DFT results

Li4SrN2 (lithium strontium nitride) (I4_1/amd) was studied in vdW-DF2, where its atomic volume equals 14 A^3/atom.

Zr2Co2Zn (C2/m) was studied in PBEsol, where its atomic volume equals 15 A^3/atom.

Hf2SSe2Te (P3m1) was studied in rVV10, where its atomic volume equals 26 A^3/atom.

CuAu-ordered GaAlAs2 (P-4m2) (at 8 GPa) was studied in SCAN+rVV10, where its atomic volume equals 21 A^3/atom.

Within MACE-MPA-0+D3(BJ) (machine-learned potential), MgZn3Te4 (magnesium zinc telluride) (P-43m) (+3% biaxial strain in the (110) plane) is found to have an atomic volume of 31 A^3/atom.

Within PBEsol, InGaAl2N4 (indium gallium aluminum nitride) (I-42m) is found to have an atomic volume of 12 A^3/atom.

scheelite yttrium niobate (-0.75% uniaxial strain along [001]) was studied in MACE-MPA-0 (machine-learned potential), where its atomic volume equals 13 A^3/atom. When unstrained YNbO4 (C2/c) is measured, the volume is 12.22 Å³/atom (diffraction).

Within SCAN+rVV10, barium hydride chloride (BaHCl) (P4/nmm) is found to have an atomic volume of 23 A^3/atom. As measured, it has a volume of 23.29 Å³/atom (diffraction).